Computed values

compound & space group & case & functional & result & lab value \\
\hline
cubic lead(II) titanate & - & relaxed from Pmmm & GGA-PBE & total energy with respect to the Pm-3m structure 0.00 meV/atom & - \\
L10 FeNi & - & -3% (001) biaxial strain & GGA-PBEsol & density of states within about 0.2 eV of the Fermi energy 0.684 states/eV per atom; mean magnitude of the group velocity on the Fermi surface 4.263 10⁵ m/s; DOS spin polarization near EF -21.23 %; largest atomic spin magnetic moment 2.393 μ_B; energy difference ΔE with respect to the unstrained lattice 19.22 meV/atom; average in-plane stress (tensile positive) -10.26 GPa & unstrained FeNi (alloy, Fm-3m): ordered moment 2.6 μB (for Fe, neutron diffuse scattering) \\
rhombohedral ZnPbSe2 & R-3m & - & PET-OMAD-S (machine-learned potential) & bulk modulus B 62 GPa & - \\
tetragonal Al3AgLa & I4mm & - & GGA-PBE & E_f -0.45 eV per atom & - \\